Mn-Fe-Co-Ni compound MnFe2Co8Ni in Cmm2, (001) in-plane biaxial strain of -2.4% by PBE -> volume 11.0 Å³ per atom
Sn2BiNbO6 (tin bismuth niobium oxide), 2D form by r²SCAN -> calculated band gap 3.05 eV
YAg3C (yttrium silver carbide) in Pm-3m by LDA -> formation energy 0.51 eV per atom
Na2Cr2MnO7 (sodium chromium manganese oxide) in P-42_1m by r²SCAN -> net magnetic moment 0.58 μB per atom
ordered InP0.75As0.25 in Amm2 by r²SCAN -> volume 26.4 Å³ per atom
Bi in Im-3m, at a pressure of 0.5 GPa by MACE-MPA-0 (machine-learned potential) -> elastic constant C11 51.64 GPa, elastic constant C12 60.56 GPa, elastic constant C44 23.79 GPa
TiCoNiSi6 (titanium cobalt nickel silicide) in P3m1 by r²SCAN (remark: doubtful: it includes the strain energy of another functional's geometry) -> formation energy -0.37 eV per atom
VPtSSe3 in P3m1, -1.5% biaxial strain in the (0001) plane by PBE -> calculated band gap 0.00 eV
Ge2SbGaTe5 in P3m1, (0001) in-plane biaxial strain of +0.8% by r²SCAN -> density of states within about 0.2 eV of the Fermi level 0.219 states/eV per atom
Hf2Mo2C3 (hafnium molybdenum carbide) in R3m by PBE -> lattice constant a 3.218 Å, lattice constant c 29.92 Å, density 10.86 g/cm³, mean distance to the nearest neighbour 2.176 Å, shortest distance from C to its first shell of neighbours 2.044 Å, longest distance from C to its first shell of neighbours 2.337 Å
Ge5Si7 in P3m1 by GFN1-xTB (tight binding) -> calculated band gap 0.26 eV
ordered W0.75Mo0.25S2 in Pmm2 by HSE06@PBE -> calculated band gap 1.32 eV [experiment: W0.75Mo0.25S2 (alloy, P63/mmc): optical gap = 1.9 eV (1 layer, reflectance contrast at room temperature)]
Ge2N2O in Imm2, uniaxial strain ε = +1.5% along [010] by PBEsol+D3(BJ) -> mean electron effective mass 0.33 electron masses
Sn2GeSeTe2 in P3m1, (0001) in-plane biaxial strain of +0.5% by LDA -> volume 27.7 Å³ per atom
SrIBr in P4/nmm, at a pressure of 1.5 GPa by LAK -> volume 37.5 Å³ per atom
Li-Pd-In compound Li2PdIn in F-43m by WC -> density of states within about 0.2 eV of the Fermi level 0.371 states/eV per atom, mean Fermi velocity 8.855 10⁵ m/s